{"compound": "Sr4O3", "space_group": "P-43m", "method": "MACE-MPA-0+D3(BJ) (machine-learned potential)", "ΔH_f [eV atom⁻¹]": -2.34}
{"compound": "RbNaLi2Te2", "space_group": "No. 99", "method": "DFT-r2SCAN", "ΔH_f [eV atom⁻¹]": -1.20}
{"compound": "Hf4NbVC6", "space_group": "No. 12", "method": "PET-OMat-S (machine-learned potential)", "remark": "without LO-TO splitting", "ω_max(Γ) [cm-1]": 704}
{"compound": "ordered In0.25Ga0.75N", "space_group": "No. 160", "expt.": "In0.25Ga0.75N (alloy, P63mc): band gap 2.55 eV (film, 105 nm, 295 K, optical transmission)", "method": "DFT-HSE06", "theoretical minimum direct energy gap [eV]": 1.754}
{"compound": "Ba2SiO4", "space_group": "I4/mmm", "expt.": "Ba2SiO4 (Pnma): highest zone-centre phonon 910 cm⁻¹ (powder, Raman)", "method": "DFT-PBEsol", "remark": "without LO-TO splitting", "ω_max(Γ) [cm-1]": 671}
{"compound": "Zr3TiS8", "space_group": "R-3m", "system": "at 8 GPa", "method": "r2SCANh", "theoretical electronic band gap [eV]": 0.39}
{"compound": "SrMgAg2", "space_group": "No. 166", "method": "DFT-PBEsol", "remark": "without LO-TO splitting", "ω_max(Γ) [cm-1]": 253}
{"compound": "Al2Se3", "space_group": "No. 9", "expt.": "formation enthalpy -566.9 kJ/mol (monoclinic, 298.15 K)", "method": "DFT-r2SCAN", "ΔH_f [eV atom⁻¹]": -1.01}
{"compound": "RuAl5", "space_group": "No. 164", "method": "DFT-HSE06", "average DOS within approximately ±0.2 eV of the Fermi level [states/eV per atom]": 0.334}
{"compound": "WAl5", "space_group": "R32", "system": "+1.2% uniaxial strain along [1-100]", "method": "HISS", "atomic volume [Å³/atom]": 15.1}
{"compound": "ZrRuPtZn", "space_group": "No. 47", "method": "DFT-r2SCAN", "ΔH_f [eV atom⁻¹]": -0.73}
{"compound": "RuAl", "space_group": "No. 123", "expt.": "RuAl (CsCl type (B2), Pm-3m): density 7.87 g/cm³ (theoretical density)", "method": "DFT-r2SCAN", "mass per unit volume [g/cm³]": 8.020, "average distance from each atom to its closest neighbor [Å]": 2.582, "cell parameter a [Å]": 2.978, "lattice parameter c [Å]": 2.989, "mean Ru-site bond distance (CN = 12) [Å]": 2.714}
{"compound": "Cr3WSb8", "space_group": "P422", "system": "-1.2% biaxial strain in the (110) plane", "method": "DFT-r2SCAN", "cell parameter a [Å]": 6.606, "lattice parameter c [Å]": 5.907, "mass per unit volume [g/cm³]": 8.465, "average distance from each atom to its closest neighbor [Å]": 2.861, "shortest Cr–neighbor distance in the first coordination shell [Å]": 2.876, "distance from chromium to the furthest atom in its first coordination sphere [Å]": 2.973}
{"compound": "L12 Pt3Ag", "system": "uniaxial strain ∥ [001]: -0.8%", "method": "DFT-PBEsol", "Fermi-surface average of v_F [10⁵ m/s]": 4.324, "strain energy [meV per atom]": 0.352, "uniaxial stress (tension positive) [GPa]": -0.926}
{"compound": "AgPtNiZn", "space_group": "No. 119", "method": "DFT-r2SCAN", "in-plane ρλ product [10⁻¹⁶ Ω m²]": 8.507, "product of resistivity and electron mean free path along the c direction [10⁻¹⁶ Ω m²]": 9.127}
{"compound": "LaAu2GeSi", "space_group": "I4mm", "method": "HISS", "remark": "without LO-TO splitting", "ω_max(Γ) [cm-1]": 368}
{"compound": "Ga4AsPSb2", "space_group": "I-4", "system": "+0.5% uniaxial strain along [100]", "method": "DFT-PBEsol", "strain energy [meV per atom]": 0.138, "uniaxial stress (tension positive) [GPa]": 0.361}
{"compound": "Ti2NbAu", "space_group": "Fm-3m", "method": "DFT-r2SCAN", "mass per unit volume [g/cm³]": 9.679, "average distance from each atom to its closest neighbor [Å]": 2.780, "cell parameter a [Å]": 6.420, "mean Au-site bond distance (CN = 8) [Å]": 2.780}
{"compound": "Ga2Al5P4Sb3", "space_group": "No. 160", "system": "ε_biax = +1.5% in the (11-20) plane", "method": "DFT-r2SCAN", "cell parameter a [Å]": 4.112, "lattice parameter c [Å]": 71.23, "mass per unit volume [g/cm³]": 3.689, "average distance from each atom to its closest neighbor [Å]": 2.458, "shortest Sb–neighbor distance in the first coordination shell [Å]": 2.579, "distance from antimony to the furthest atom in its first coordination sphere [Å]": 2.689}
{"compound": "Al3P2As", "space_group": "No. 119", "system": "ε_biax = +2% in the (001) plane", "method": "PBEsol on HSE06 bands+SOC", "electron mobility (directional average, 300 K) [cm² V⁻¹ s⁻¹]": 594.6, "average electron mobility μ_e parallel to the strain plane at 300 K [cm² V⁻¹ s⁻¹]": 748.5, "cross-plane electron mobility (normal to the strained plane, 300 K) [cm² V⁻¹ s⁻¹]": 286.9, "direction-averaged hole drift mobility at 300 K [cm² V⁻¹ s⁻¹]": 251.2, "mean μ_p within the strained plane at T = 300 K [cm² V⁻¹ s⁻¹]": 218.5, "μ_h (300 K, perpendicular to the strained plane) [cm² V⁻¹ s⁻¹]": 316.5}
{"compound": "Fr2RbBiH6", "space_group": "No. 225", "method": "LAK", "remark": "doubtful: it includes the strain energy of another functional's geometry", "ΔH_f [eV atom⁻¹]": -0.03}
{"compound": "NaCd2AlS4", "space_group": "No. 121", "method": "DFT-HSE06", "theoretical minimum direct energy gap [eV]": 3.136, "orientationally averaged effective hole mass (harmonic average) [mₑ]": 0.826}
{"compound": "Y2ZnGeO6", "space_group": "No. 146", "method": "DFT-HSE06", "theoretical electronic band gap [eV]": 5.27}
{"compound": "Ba2ZrTiN4", "space_group": "No. 99", "method": "DFT-PBEsol", "bulk modulus B_0 [GPa]": 110}